First-principles data

Within HSE06@PBE, a freestanding sheet of GeInSbTe4 is found to have a calculated E_gap of 0.44 eV.

Ba2HfO4 [I4/mmm] was studied in GW (G0W0@PBE), where its calculated E_gap equals 4.68 eV.

Within GGA-PBE, a freestanding sheet of ZrSnSe4 (in-plane uniaxial ε = +2.4%, ⊥ shortest lattice translation) is found to have a calculated E_gap of 0.00 eV.

LaCuOSe [P4/nmm] (biaxially strained by -1.6% in the (001) plane) was studied in GGA-PBEsol, where its calculated E_gap equals 1.47 eV. Measurements on unstrained LaCuOSe (P4/nmm) find a band gap of 2.8 eV (powder, diffuse reflectance absorption edge).

antifluorite K2ReBr6 (biaxially strained by -1% in the (111) plane) was studied in HSE06@PBE (remark: not the ground state), where its calculated E_gap equals 2.53 eV.

BaCuSnTe4 [I-4] was studied in MS2, where its calculated E_gap equals 0.00 eV.

Within GGA-PBEsol, SmCo2Ge2 [I4/mmm] is found to have a calculated E_gap of 0.00 eV.

Hf2TiN2O [I4/mmm] (at 16 GPa) was studied in GGA-PBEsol, where its calculated E_gap equals 0.00 eV.

delafossite AgTaN2 (biaxially strained by +2% in the (0001) plane) was studied in GGA-PBE, where its calculated E_gap equals 0.92 eV.

Within r²SCAN, BaPb3 [Pm-3m] is found to have a calculated E_gap of 0.00 eV. When BaPb3 (R-3m) is measured, the band gap is 0 eV (a metal, no gap).

C5Si11 [Pm] was studied in GGA-PBE, where its calculated E_gap equals 0.00 eV.

ordered Zn0.5Hg0.5Te [P-4m2] (biaxially strained by +0.5% in the (001) plane) was studied in GGA-PBEsol (remark: doubtful: the gap is so narrow that the bands may be crossed or inverted), where its calculated E_gap equals 0.05 eV.

BAs [P63/mmc] (biaxially strained by -1.5% in the (0001) plane) was studied in LDA, where its calculated E_gap equals 0.00 eV. In experiments on unstrained BAs (cubic (zinc blende), F-43m), the band gap is 1.82 eV (single crystal, 300 K, UV-visible absorption).

TlPbI2Br [P21/m] was studied in GLLB-SC, where its calculated E_gap equals 3.13 eV.

Within HSEsol, YScAl2O6 [P-3m1] (with the lattice vectors of YLuAl2O6) is found to have a calculated E_gap of 5.21 eV.

Within optB88-vdW, AuGaTe2 [P3m1] (biaxially strained by -1% in the (0001) plane) is found to have a calculated E_gap of 0.00 eV.

Within HSE06@PBE, HfSn2SiO8 [Cmmm] (+1.5% biaxial strain in the (001) plane) is found to have a calculated E_gap of 3.88 eV.

In8Te2Se5S [P3m1] was studied in HSE06@PBE, where its calculated E_gap equals 0.77 eV.

pyrite-type RuS2 [Pa-3] was studied in GGA-PBE, where its calculated E_gap equals 0.57 eV. In the lab, it shows a band gap of 1.4 eV (laurite, approximate value).

Within GGA-PBEsol, a freestanding sheet of La2OSe2 is found to have a calculated E_gap of 0.23 eV.

ordered Hf0.4Zr0.6O2 [I4/mmm] (biaxially strained by +2% in the (001) plane) was studied in r²SCAN, where its calculated E_gap equals 3.55 eV.

α-NaAlH4 (-4.5% biaxial strain in (001), no Poisson relaxation) was studied in HSE06@PBE, where its calculated E_gap equals 5.67 eV.

monoclinic Rb2MoO4 (uniaxial [100] strain of +2.25%) was studied in GGA-PBE, where its calculated E_gap equals 4.37 eV.

KSbSe2 [P2/c] (biaxially strained by -3% in the (100) plane) was studied in HSE06@PBE, where its calculated E_gap equals 1.66 eV.